Computed values

Experiment gives BaSrFe4O8 (P-31m) a volume of 14.62 Å³/atom (diffraction). When BaSrFe4O8 [P-31m, No. 162] is calculated with r²SCAN+U, the volume is 14.9 Å³/atom.

When ScNi2Pd [P4/mmm] is calculated with r²SCAN, the magnetic moment is 0.14 μB/atom.